Calculated properties

PBEsol predicts that Ga3YN4 (P-43m) (fixed Ga3InN4 cell) has a G_Hill of 51.28 GPa, an isotropic Young's modulus in the Voigt–Reuss–Hill (VRH) scheme of 141.1 GPa, an elastic stiffness c11 of 235.4 GPa, an elastic stiffness c12 of 165.6 GPa and an elastic stiffness c44 of 66.31 GPa.
SevenNet-l3i5 (machine-learned potential) gives HfZrNb2O8 (C222) a G_Hill of 26.62 GPa, an isotropic Young's modulus in the Voigt–Reuss–Hill (VRH) scheme of 75.89 GPa, a polycrystalline Poisson's ratio ν (Hill average) of 0.425, a polycrystalline longitudinal sound velocity of 5.988 km s⁻¹, an isotropic aggregate V_S of 2.158 km s⁻¹ and a θ_D from the mean sound velocity of 301.9 K.
PBEsol gives ZrSi3O8 (Cmmm) a G_Hill of 152.1 GPa, an isotropic Young's modulus in the Voigt–Reuss–Hill (VRH) scheme of 381.8 GPa, a polycrystalline Poisson's ratio ν (Hill average) of 0.255, a polycrystalline longitudinal sound velocity of 9.976 km s⁻¹ and an isotropic aggregate V_S of 5.722 km s⁻¹.
PET-MAD-S 1.6 (machine-learned potential) predicts that HfSi3C2Ge2 (Pmm2) has a G_Hill of 38.52 GPa and an isotropic Young's modulus in the Voigt–Reuss–Hill (VRH) scheme of 104.2 GPa.
PBEsol gives cubic SrZrO3 a G_Hill of 94.56 GPa, an isotropic Young's modulus in the Voigt–Reuss–Hill (VRH) scheme of 238.1 GPa, an elastic stiffness c11 of 343.9 GPa, an elastic stiffness c12 of 75.26 GPa and an elastic stiffness c44 of 74.54 GPa. Experimentally, SrZrO3 (perovskite, Pnma) has a Young's modulus of 170 GPa.
CHGNet 0.3.0 (machine-learned potential) gives CuMnO2 (P4/mmm) a G_Hill of 37.33 GPa, an isotropic Young's modulus in the Voigt–Reuss–Hill (VRH) scheme of 102.6 GPa, a highest Γ-point phonon frequency of the simulation cell of 511.5 cm⁻¹, a polycrystalline Poisson's ratio ν (Hill average) of 0.374, a polycrystalline longitudinal sound velocity of 5.566 km s⁻¹ and an isotropic aggregate V_S of 2.500 km s⁻¹.
PBEsol predicts that Sn2PbSeTe2 (P3m1) has a G_Hill of 30.39 GPa, an isotropic Young's modulus in the Voigt–Reuss–Hill (VRH) scheme of 75.60 GPa, an elastic stiffness c11 of 88.22 GPa, an elastic stiffness c12 of 22.25 GPa, an elastic stiffness c13 of 37.65 GPa and an elastic stiffness c33 of 71.01 GPa.
SevenNet-0 (machine-learned potential) gives Co2PtNi (Pmmm) a G_Hill of 77.86 GPa, an isotropic Young's modulus in the Voigt–Reuss–Hill (VRH) scheme of 211.4 GPa, a polycrystalline Poisson's ratio ν (Hill average) of 0.357, a polycrystalline longitudinal sound velocity of 5.256 km s⁻¹, an isotropic aggregate V_S of 2.475 km s⁻¹ and a θ_D from the mean sound velocity of 360.9 K.
SevenNet-0 (machine-learned potential) gives Na (Im-3m) a G_Hill of 2.20 GPa, an isotropic Young's modulus in the Voigt–Reuss–Hill (VRH) scheme of 5.97 GPa, an elastic stiffness c11 of 7.78 GPa, an elastic stiffness c12 of 6.43 GPa, an elastic stiffness c44 of 4.58 GPa and a polycrystalline Poisson's ratio ν (Hill average) of 0.355. In the lab, Na (Im-3m) shows a shear modulus of 2.53 GPa, a Young's modulus of 6.8 GPa (bcc), a C11 of 7.32 GPa (single crystal, 298 K), a C12 of 6.2 GPa (300 K), a C44 of 4.2 GPa (300 K) and a Poisson's ratio of 0.34 (bcc, 298 K).
PBE predicts that CdMnTe2 (R3m) (remark: not the ground state) has a G_Hill of 12.53 GPa, an isotropic Young's modulus in the Voigt–Reuss–Hill (VRH) scheme of 33.80 GPa, an elastic stiffness c11 of 57.93 GPa, an elastic stiffness c12 of 29.87 GPa, an elastic stiffness c13 of 25.03 GPa and an elastic stiffness c33 of 58.12 GPa.
PET-OMAD-S (machine-learned potential) predicts that YSc2N3 (P-3m1) has a G_Hill of 145.6 GPa, an isotropic Young's modulus in the Voigt–Reuss–Hill (VRH) scheme of 346.8 GPa, an elastic stiffness c11 of 376.0 GPa, an elastic stiffness c12 of 94.66 GPa, an elastic stiffness c13 of 87.74 GPa and an elastic stiffness c33 of 388.9 GPa.
PET-MAD-S 1.6 (machine-learned potential) gives BaHgF4 (R-3m) a G_Hill of 9.42 GPa, an isotropic Young's modulus in the Voigt–Reuss–Hill (VRH) scheme of 27.08 GPa, an elastic stiffness c11 of 78.01 GPa, an elastic stiffness c12 of 72.80 GPa, an elastic stiffness c13 of 59.73 GPa and an elastic stiffness c33 of 104.5 GPa.
PET-MAD-S 1.6 (machine-learned potential) predicts that BiGaN2 (R-3m) has a G_Hill of 50.13 GPa, an isotropic Young's modulus in the Voigt–Reuss–Hill (VRH) scheme of 137.7 GPa, an elastic stiffness c11 of 263.2 GPa, an elastic stiffness c12 of 166.7 GPa, an elastic stiffness c13 of 108.9 GPa and an elastic stiffness c33 of 334.2 GPa.
Buckingham (force field) gives TiO2(B) (C2/m) a G_Hill of 52.57 GPa and an isotropic Young's modulus in the Voigt–Reuss–Hill (VRH) scheme of 144.0 GPa. Measurements on TiO2 (phase not stated) find a shear modulus of 110 GPa (typical, dense ceramic) and a Young's modulus of 282 GPa (bulk).
PET-OMat-S (machine-learned potential) gives CrW2CN2 (Amm2) a G_Hill of 169.2 GPa, an isotropic Young's modulus in the Voigt–Reuss–Hill (VRH) scheme of 431.7 GPa, a polycrystalline Poisson's ratio ν (Hill average) of 0.275, a polycrystalline longitudinal sound velocity of 6.483 km s⁻¹, an isotropic aggregate V_S of 3.610 km s⁻¹ and a θ_D from the mean sound velocity of 559.3 K.
MACE-MPA-0 (machine-learned potential) gives Ba2ZrNbO6 (P4/mmm) a G_Hill of 76.98 GPa, an isotropic Young's modulus in the Voigt–Reuss–Hill (VRH) scheme of 197.5 GPa, an elastic stiffness c11 of 284.7 GPa, an elastic stiffness c12 of 84.87 GPa, an elastic stiffness c13 of 86.00 GPa and an elastic stiffness c33 of 279.1 GPa.
AM05 gives Cd2SSe (P-4m2) a G_Hill of 17.46 GPa, an isotropic Young's modulus in the Voigt–Reuss–Hill (VRH) scheme of 47.28 GPa, an elastic stiffness c11 of 83.23 GPa, an elastic stiffness c12 of 31.87 GPa and an elastic stiffness c13 of 47.19 GPa.
r²SCAN predicts that cubic KCdF3 has a G_Hill of 23.98 GPa, an isotropic Young's modulus in the Voigt–Reuss–Hill (VRH) scheme of 64.13 GPa, an elastic stiffness c11 of 128.8 GPa, an elastic stiffness c12 of 34.21 GPa, an elastic stiffness c44 of 14.66 GPa and a polycrystalline Poisson's ratio ν (Hill average) of 0.337.
SevenNet-l3i5 (machine-learned potential) gives Rb2BiPb3 (R-3m) a G_Hill of 6.75 GPa, an isotropic Young's modulus in the Voigt–Reuss–Hill (VRH) scheme of 18.57 GPa, an elastic stiffness c11 of 33.72 GPa, an elastic stiffness c12 of 19.37 GPa, an elastic stiffness c13 of 19.69 GPa and an elastic stiffness c33 of 38.73 GPa.
rigid-ion Morse (force field) gives Mg3Zn2O5 (R-3m) a G_Hill of 105.4 GPa, an isotropic Young's modulus in the Voigt–Reuss–Hill (VRH) scheme of 263.8 GPa, an elastic stiffness c11 of 320.4 GPa, an elastic stiffness c12 of 107.7 GPa, an elastic stiffness c13 of 101.8 GPa and an elastic stiffness c33 of 326.5 GPa.
PBE+D3(BJ) gives HfZrS4 (P-3m1) a G_Hill of 28.61 GPa, an isotropic Young's modulus in the Voigt–Reuss–Hill (VRH) scheme of 69.35 GPa, an elastic stiffness c11 of 142.7 GPa, an elastic stiffness c12 of 27.08 GPa and an elastic stiffness c13 of 8.78 GPa.
PET-OMat-S (machine-learned potential) gives BaHg2P2 (P-3m1) a G_Hill of 18.45 GPa, an isotropic Young's modulus in the Voigt–Reuss–Hill (VRH) scheme of 48.86 GPa, an elastic stiffness c11 of 90.01 GPa, an elastic stiffness c12 of 29.00 GPa, an elastic stiffness c13 of 29.59 GPa and an elastic stiffness c33 of 64.64 GPa.
PET-MAD-S 1.6 (machine-learned potential) predicts that L12 Mg3Sn has a G_Hill of 28.64 GPa, an isotropic Young's modulus in the Voigt–Reuss–Hill (VRH) scheme of 70.90 GPa, an elastic stiffness c11 of 83.17 GPa, an elastic stiffness c12 of 26.03 GPa, an elastic stiffness c44 of 28.68 GPa and a polycrystalline Poisson's ratio ν (Hill average) of 0.238.
PBEsol gives NaScF4 (R-3m) a G_Hill of 33.58 GPa, an isotropic Young's modulus in the Voigt–Reuss–Hill (VRH) scheme of 86.06 GPa, an elastic stiffness c11 of 130.0 GPa, an elastic stiffness c12 of 62.48 GPa and an elastic stiffness c13 of 35.73 GPa.
PET-OMat-S (machine-learned potential) predicts that Co2NCl (P3m1) has a G_Hill of 29.24 GPa, an isotropic Young's modulus in the Voigt–Reuss–Hill (VRH) scheme of 78.71 GPa, an elastic stiffness c11 of 124.6 GPa, an elastic stiffness c12 of 84.34 GPa, an elastic stiffness c13 of 49.59 GPa and an elastic stiffness c33 of 150.6 GPa.
PET-MAD-S 1.6 (machine-learned potential) predicts that Sn6SSe3Te2 (C2/m) has a G_Hill of 22.14 GPa, an isotropic Young's modulus in the Voigt–Reuss–Hill (VRH) scheme of 56.96 GPa, a polycrystalline Poisson's ratio ν (Hill average) of 0.286, a polycrystalline longitudinal sound velocity of 3.521 km s⁻¹, an isotropic aggregate V_S of 1.927 km s⁻¹ and a θ_D from the mean sound velocity of 209.0 K.
MACE-MPA-0 (machine-learned potential) gives NbFeCo3Cu3 (P-4m2) a G_Hill of 67.95 GPa, an isotropic Young's modulus in the Voigt–Reuss–Hill (VRH) scheme of 180.5 GPa, an elastic stiffness c11 of 224.4 GPa, an elastic stiffness c12 of 159.2 GPa, an elastic stiffness c13 of 144.9 GPa and an elastic stiffness c33 of 228.7 GPa.
PET-MAD-S 1.6+D3(BJ) (machine-learned potential) predicts that cubic PbTiO3 (Pm-3m) has a G_Hill of 99.89 GPa, an isotropic Young's modulus in the Voigt–Reuss–Hill (VRH) scheme of 252.9 GPa, an elastic stiffness c11 of 305.1 GPa, an elastic stiffness c12 of 117.5 GPa and an elastic stiffness c44 of 104.2 GPa. Experiment gives it a C11 of 234 GPa (cubic paraelectric, 783 K) and a C44 of 62 GPa (cubic paraelectric, 783 K). Experiment gives PbTiO3 (P4mm) a Young's modulus of 81 GPa (298 K).
r²SCAN predicts that Al4P2AsSb (Cm) has a G_Hill of 43.96 GPa, an isotropic Young's modulus in the Voigt–Reuss–Hill (VRH) scheme of 110.4 GPa, a polycrystalline Poisson's ratio ν (Hill average) of 0.256, an empirically predicted hardness H_V of 6.638 GPa and a polycrystalline longitudinal sound velocity of 6.385 km s⁻¹.
r2SCAN+D3(BJ)-ATM predicts that rutile SnO2 has a G_Hill of 98.60 GPa, an isotropic Young's modulus in the Voigt–Reuss–Hill (VRH) scheme of 255.9 GPa, an elastic stiffness c11 of 257.4 GPa, an elastic stiffness c12 of 179.8 GPa and an elastic stiffness c13 of 154.7 GPa. Experiment gives it a shear modulus of 101.8 GPa (single crystal, average of measured elastic constants), a Young's modulus of 262 GPa (single crystal, Voigt-Reuss-Hill average of ultrasonic elastic constants), a C11 of 262 GPa (single crystal, ultrasonic pulse superposition), a C12 of 177.2 GPa (cassiterite (rutile structure), 298 K) and a C13 of 155.5 GPa (single crystal).
PET-OMAD-S (machine-learned potential) gives CuGaSSe (Ama2) a G_Hill of 28.33 GPa, an isotropic Young's modulus in the Voigt–Reuss–Hill (VRH) scheme of 75.08 GPa, a highest Γ-point phonon frequency of the simulation cell of 331.2 cm⁻¹, a relative energy E_rel (reference: I212121 ordering) of 37.61 meV/atom, a polycrystalline Poisson's ratio ν (Hill average) of 0.325 and a polycrystalline longitudinal sound velocity of 4.627 km s⁻¹.
PET-OMat-S (machine-learned potential) predicts that MgZn5Se3Te3 (P3m1) has a G_Hill of 20.21 GPa, an isotropic Young's modulus in the Voigt–Reuss–Hill (VRH) scheme of 52.73 GPa, an elastic stiffness c11 of 75.32 GPa, an elastic stiffness c12 of 34.81 GPa, an elastic stiffness c13 of 24.15 GPa and an elastic stiffness c33 of 88.40 GPa.